crystal, symmetry, system, expt., functional, remark, result
CdGeAl2O5, P3m1, -, -, LDA, doubtful: it includes the strain energy of another functional's geometry, energy of formation -2.12 eV/atom
Rn, Fm-3m, started as R-3m, -, rVV10, -, bulk modulus 7 GPa
SnGeO3, R-3, "uniaxial ε_[11-20] = +2%, ε⊥ = 0", -, HSE06, -, calculated smallest direct gap 3.863 eV
Sc2Pd4ZnIn, R-3m, +1.5% biaxial strain in the (11-20) plane, -, PBEsol, -, calculated band gap 0.00 eV
B2S2O9, C2, at 1.5 GPa, -, rev-vdW-DF2, doubtful, hole mass (harmonic mean over directions) 2.536 m_e
Ta4IrZn3, Pmmm, -, -, PET-MAD-S 1.6 (machine-learned potential), -, volume 15.7 Å³/atom
NiPtOCl2, C2/c, -, -, revTPSS, doubtful: it includes the strain energy of another functional's geometry, energy of formation -0.33 eV/atom
HfFe2Al, Pm-3m, -, -, PBEsol, -, energy of formation -0.37 eV/atom
Mg2Pt9Ir, P4/mmm, -, -, r²SCAN+rVV10, -, volume 15.0 Å³/atom
ordered LiTaSe0.5S1.5, P3m1, -, -, HSE06, -, energy of formation -1.35 eV/atom
Ti2PSn, P6_3/mmc, -, -, LDA, without LO-TO splitting, top optical phonon 442 cm-1
Nb4Co3Ni3Cu2, Pm, "+1.6% biaxial strain in the (001) plane, other dimensions held", -, r2SCAN, -, mean distance to the nearest neighbour 2.504 Å; shortest distance from Nb to its first shell of neighbours 2.734 Å; longest distance from Nb to its first shell of neighbours 3.029 Å
Sc2S, P63mc, at 3 GPa, -, MS0, -, calculated band gap 0.00 eV
double perovskite NaLa2TaO6, -, "+4.5% shear, axes [010] and [001]", -, r2SCAN, doubtful, hole mass (harmonic mean over directions) 3.088 m_e
Pt7Ni5, Pmm2, "+2% biaxial strain in the (010) plane, other dimensions held", -, MEAM (force field), -, "energy relative to the unstrained cell 16.10 meV/atom; mean in-plane stress, positive in tension 9.028 GPa"
WAs2, Cmc21, -1.5% uniaxial strain along [001], -, r²SCAN-L, -, density of states within about 0.2 eV of the Fermi level 0.202 states/eV per atom
BeZnTe2, P-4m2, -, -, HSE06@PBE, -, calculated band gap 2.38 eV
Mg4Nb2O9, P321, P321 atomic arrangement with 8% mixed pairs, "Mg4Nb2O9 (P-3c1): formation enthalpy = -4424 kJ/mol (powder, DSC heat of reaction of MgO with Nb2O5)", HSE06, -, energy of formation -2.76 eV/atom
Hf4GaC2Te, P-6m2, -, -, r2SCAN, -, calculated band gap 0.00 eV
Fe3Co3Pd2, P4mm, at 3 gigapascals, -, PBEsol, -, volume 11.8 Å³/atom
orthorhombic AgAlO2, -, -, -, r2SCAN, -, median energy of the optical transitions 8.410 eV
Ag3AsS4, Pmn2_1, "+6.75% shear, axes [100] and [010]", -, MS-B86bl, -, hole mass (harmonic mean over directions) 1.056 m_e
Bi2WO6, C2/m, -, -, r2SCAN, -, shortest distance from W to its first shell of neighbours 1.781 Å; longest distance from W to its first shell of neighbours 2.185 Å
Ga6BN2As5, Cm, -, -, PET-OMat-S (machine-learned potential), without LO-TO splitting, top optical phonon 885 cm-1